Calculated properties

r2SCAN meta-GGA gives CuAu-ordered GaAlN2 in P-4m2 (at 3 GPa) a volumetric change of -1.422 %.

HSE06 hybrid DFT gives SrAuCuSi2 in I-4m2, #119 (uniaxial [001] strain of -0.8%) a calculated electronic band gap of 0.0 eV.

DFT (PBEsol) gives BaSr2CaTe4 in P2/m (+0.5% biaxial strain in the (100) plane) a strain-induced change in total energy of 0.312 meV per atom and a mean in-plane stress σ∥ (positive = tensile) of 0.274 GPa.

SevenNet-l3i5 (machine-learned potential) predicts that VFeCoZn in F-43m, #216 has a volume per atom of 12 Å^3/atom.

DFT (PBEsol) gives Pb3Sn2CdTe6 in C2/m, #12 a B0 of 47 GPa.

r2SCAN meta-GGA predicts that In2CuGa3O6 in C2/m, #12 ((001)-plane biaxial strain: -3%) has a calculated electronic band gap of 0.0 eV.

PET-OMAD-S+D3(BJ) (machine-learned potential) gives InSbSSe2 in P3m1, #156 a lowest q = 0 optical phonon frequency ν_opt (minus sign if imaginary) of 47.97 1/cm.

r2SCAN+D3(BJ)-ATM gives ordered LiI0.5Br0.5 in I-42d, #122 a directional harmonic mean hole mass ⟨1/mh*⟩⁻¹ of 1.422 m_0 and a maximum zone-centre vibrational frequency of the computational cell of 365.9 1/cm.

TASK predicts that Al3PSb2 in I-4m2, #119 (under biaxial strain of +1% in the (110) plane, other dimensions fixed) has a calculated smallest direct gap of 1.820 eV.

r2SCAN meta-GGA gives WZ AlAs (pressure: 2 GPa) (remark: without LO-TO splitting) a top zone-centre optical mode of 377 1/cm. Experiment gives AlAs (zinc blende, F-43m) at ambient pressure a highest zone-centre phonon of 363 cm⁻¹ (Raman).

HISS gives VRh in P2/m, #10 a lowest q = 0 optical phonon frequency ν_opt (minus sign if imaginary) of 129.6 1/cm.

optB88-vdW gives orthorhombic V2O5 in Pmmn, #59 ((001)-plane biaxial strain: +1%) a calculated smallest direct gap of 2.012 eV. In the lab, unstrained V2O5 (Pmmn) shows a smallest direct gap of 2.3 eV (powder, diffuse reflectance).

N12 gives ScInS2 in P63/mmc, #194 ((0001)-plane biaxial strain: -3%) a volume per atom of 20 Å^3/atom.

PET-OMAD-S (machine-learned potential) gives Nb2V3Al in R-3m (+1.2% biaxial strain in the (11-20) plane) a lowest q = 0 optical phonon frequency ν_opt (minus sign if imaginary) of 124.3 1/cm.

DFT (PBEsol) predicts that ordered Hf1.5Ti0.5BiP in P3m1, #156 has a formation enthalpy of -0.9 eV/atom.

GFN1-xTB (tight binding) gives Ag2PbBr4 in C2/m, #12 (remark: doubtful: it relaxed to a cell whose proportions differ from the given one's by over 8%; without LO-TO splitting) a top zone-centre optical mode of 177 1/cm.